DFT results

crystal, symmetry, system, theory, volume [Å3/atom], measured
CdHg₂SeTe₂, Imm2, P = 3 GPa, OFR2, 30.7, -
PtTa₄, R-3m, -, PET-OMat-S (machine-learned potential), 17.6, -
CuPdSnZn, I-4m2, -, r2SCAN+SOC, 15.4, -
ScCo3B2, P6/mmm, +2% uniaxial strain along [11-20], TM, 10.1, unstrained ScCo3B2 (P6/mmm): volume = 10.23 Å³/atom (diffraction)